r²SCAN+rVV10 gives CsZr2Te6 (Immm) a formation energy of -0.98 eV atom⁻¹.

DFT (r2SCAN) predicts that Na₂SrTa₂O₇ (I4/mmm) has an optical permittivity ε_opt of 3.97, a lowest optical phonon frequency of 58 1/cm and a maximum phonon frequency ω_max at Γ (with NAC) of 828 1/cm.

hybrid DFT (HSE06) predicts that KTaSe₂ (P6₃/mmc) has a net magnetization of 0.00 μB/atom.

DFT (r2SCAN) predicts that CaTiOF4 (C2/c) has an average volume per atom of 13.9 Å³/atom.

DFT (r2SCAN) gives Ca2ZnN2 (I4/mmm) a D_calc of 3.61 g/cm3, an energy above the convex hull of competing phases of -120 meV per atom and a cohesive energy E_c of 3.91 eV atom⁻¹.

DFT (r2SCAN) predicts that SeO₂ (Ama2) has an average volume per atom of 14.8 Å³/atom. When SeO2 (P42/mbc) is measured, the volume is 14.58 Å³/atom (139 K, diffraction).

optB86b-vdW predicts that AuSbTe₃ (R3m) has a net magnetization of 0.00 μB/atom.

r²SCAN+rVV10 gives RaInPbH (Pmn2₁) a D_calc of 7.95 g/cm3, an energy above the convex hull of competing phases of 38 meV per atom and a cohesive energy E_c of 2.90 eV atom⁻¹.